Computed values

| Formula | Symmetry | System | experimental value | Theory | Remark | Theoretical band gap [eV] |
|---|---|---|---|---|---|---|
| TiNbTa4 | F-43m | - | - | r²SCAN | - | 0.0 |
| A15 Ti3Pt | - | +2% biaxial strain in the (111) plane | unstrained Ti3Pt (Pm-3n): band gap = 0 eV (a metal, no gap) | MS2 | - | 0.0 |
| FeCuN | No. 129 | at 4 GPa | - | HSE06 | - | 0.0 |
| Ag3PS4 | No. 31 | +0.5% biaxial strain in the (100) plane | unstrained Ag3PS4 (Pmn21): band gap = 2.43 eV (powder, diffuse reflectance) | SCAN+rVV10 | - | 1.4 |
| SrLaFe2O6 | Fm-3m | - | - | HSE06 | - | 0.0 |
| Cd2TiSe2S2 | No. 42 | on the lattice of Cd2SnSe2S2 | - | HSE06 | - | 2.1 |
| EuMnSbF | No. 59 | at 4.5 GPa | - | HSE06 | - | 1.1 |
| CdZnHg2STe3 | Amm2 | -2.4% biaxial strain in the (001) plane | - | B3PW91 | - | 1.0 |
| Cu10InSn | No. 12 | -1.6% biaxial strain in the (010) plane | - | HSE12s | - | 0.0 |
| Si2GeSn | No. 156 | at 1 GPa | - | HSE06 | doubtful | 0.2 |
| ScGaAl2N4 | No. 99 | - | - | M08-HX | - | 4.7 |
| tetragonal zircon BiVO4 | I41/amd | - | - | PBE0 | - | 4.4 |
| Cs2Al2As2S | No. 12 | at 4 GPa | - | HSE06 | - | 2.2 |
| MgS2O6 | No. 146 | - | - | optB88-vdW | - | 4.7 |
| tetragonal ZnP2 | - | -2.25% uniaxial strain along [001] | unstrained ZnP2 (P41212): band gap = 2.21 eV (optical spectra) | HISS | - | 2.4 |
| CaS2 | No. 140 | - | - | HSE12 | - | 2.5 |